Computed values

HSE06+D3 gives orthorhombic GeAsTe [Pnna, No. 52] a calculated energy band gap of 1.09 eV.
B3LYP predicts that tetragonal Li5Al3B2Te10 [I-42d, No. 122] has a calculated energy band gap of 3.24 eV.
hybrid DFT (HSE06) predicts that wolframite InTaO4 [P2/c] has a calculated energy band gap of 5.32 eV.
TASK predicts that La3TiN4F [I4/mcm] has a calculated energy band gap of 2.02 eV.
r2SCAN+U+rVV10 gives orthorhombic NiGaAlO4 [Imma, No. 74] a calculated energy band gap of 3.06 eV.
hybrid DFT (HSE06) gives monoclinic CdZn3Sb8 [C2, No. 5] a calculated energy band gap of 1.17 eV.
hybrid DFT (HSE06) gives hexagonal RbRhTe2 [P63/mmc, No. 194] a calculated energy band gap of 1.02 eV.
hybrid DFT (HSE06) gives trigonal W2AsTe4 [P-3m1, No. 164] a calculated energy band gap of 1.19 eV.
r2SCAN+rVV10 gives tetragonal InAl4N5 [I-4, No. 82] a calculated energy band gap of 3.36 eV. Measurements on Al0.8In0.2N (alloy, P63mc) find a band gap of 4.44 eV (film, in the basal plane, 300 K, spectroscopic ellipsometry).
DFT (PBEsol) gives hexagonal NiGa [P6/mmm, No. 191] a calculated energy band gap of 0.00 eV.
DD-r2SCANH with spin-orbit coupling predicts that trigonal CsYP2Se6 [P312, No. 149] has a calculated energy band gap of 3.87 eV.
hybrid DFT (HSE06) predicts that cubic Mg2RhSb [F-43m, No. 216] has a calculated energy band gap of 0.00 eV.
DFT (r2SCAN) gives hexagonal Ta5As4Se [P-6m2, No. 187] a calculated energy band gap of 0.00 eV.
hybrid DFT (HSE06) gives clausthalite (PbSe) a calculated energy band gap of 0.72 eV. When it is measured, the band gap is 0.27 eV (cubic, 300 K).
an optimally tuned hybrid with spin-orbit coupling predicts that monoclinic Hg(IO3)2 [P21/c, No. 14] has a calculated energy band gap of 4.57 eV.
hybrid DFT (HSE06) predicts that monoclinic MnSc2Se2S2 [Cm, No. 8] has a calculated energy band gap of 1.81 eV.
DFT (r2SCAN) predicts that rhombohedral LuZrBi2 [R-3m, No. 166] has a calculated energy band gap of 0.00 eV.
hybrid DFT (HSE06) gives monoclinic OsAsS [P21, No. 4] a calculated energy band gap of 2.08 eV. Measurements on OsAsS (P21/c) find an optical gap of 1.3 eV (298 K, approximate, diffuse reflectance).
B3LYP predicts that monoclinic GeO2 [C2/m, No. 12] has a calculated energy band gap of 4.93 eV. As measured, GeO2 (rutile, P42/mnm) has a band gap of 4.68 eV.
DFT (PBEsol) predicts that cubic Ta3Sn [Pm-3n, No. 223] has a calculated energy band gap of 0.00 eV. In the lab, it shows a band gap of 0 eV (A15, a metal, no gap).
r2SCANh gives monoclinic Cu2MnF6 [C2/m, No. 12] a calculated energy band gap of 1.32 eV.
DFT (PBEsol) gives pyrochlore Lu2Ti2O7 a calculated energy band gap of 2.58 eV.
hybrid DFT (HSE06) predicts that monoclinic In4S3 [P2/m, No. 10] has a calculated energy band gap of 1.30 eV.
hybrid DFT (HSE06) gives triclinic BaSr7Si4O16 [P1, No. 1] a calculated energy band gap of 6.37 eV.
hybrid DFT (HSE06) gives tetragonal AuBS2 [I-42d, No. 122] a calculated energy band gap of 2.50 eV.
hybrid DFT (HSE06) gives trigonal Mg3SbAs [P3m1, No. 156] a calculated energy band gap of 1.04 eV.
DFT (r2SCAN) gives hexagonal ZrPtGe [P63mc, No. 186] a calculated energy band gap of 0.50 eV.
DD-r2SCANH with spin-orbit coupling predicts that orthorhombic Zn3In2As2Se2S [Imm2, No. 44] has a calculated energy band gap of 1.24 eV.
r2SCAN+rVV10 predicts that tetragonal LiAlSiS4 [I-4, No. 82] has a calculated energy band gap of 3.77 eV.
r2SCANh predicts that orthorhombic MnV5O12 [Amm2, No. 38] has a calculated energy band gap of 0.80 eV.
hybrid DFT (HSE06) gives orthorhombic MgSe2O5 [Pbcn, No. 60] a calculated energy band gap of 4.38 eV.
r2SCANh gives delafossite LuAgO2 [R-3m, No. 166] a calculated energy band gap of 3.29 eV.